DFT results

[PBEsol+D3] AgNO3 (R3m): hole effective mass (harmonic mean over directions) = 2.070 m₀
[SevenNet-l3i5+D3(BJ) (machine-learned potential)] WSSe (R3m), -0.75% biaxial strain in the (0001) plane (remark: without LO-TO splitting): ω_max(Γ) = 405 1/cm; vs observed: WSSe (Janus 2H-type monolayer, P3m1): highest zone-centre phonon = 420 cm⁻¹ (monolayer, 298 K, Raman)
[GGA-PBEsol] ZnZrH6 (R-3m): formation energy = -0.04 eV atom⁻¹
[SCAN] C, sheet: lowest ω_opt(Γ) (< 0 if imaginary) = 856.5 1/cm
[GGA-PBEsol] tetragonal BaTiO3 (P4mm), +0.5% biaxial strain in the (001) plane: strain perpendicular to the (001) plane = -0.638 %
[GGA-PBEsol] Ca2Ni6P5 (I4/mmm), +3% uniaxial strain along [001]: density of electronic states g(E) within roughly 0.4 eV on either side of the Fermi level = 0.576 states/eV per atom, strain energy = 6.682 meV atom⁻¹, uniaxial tensile stress (negative in compression) = 5.257 GPa
[SevenNet-0 (machine-learned potential)] Cs2Se (Fdd2): cell volume per atom = 50.1 Å3/atom
[GGA-PBE] Co5Pd3Si2Ge2 (Pmm2), at a pressure of 4.5 GPa: cell volume per atom = 12.3 Å3/atom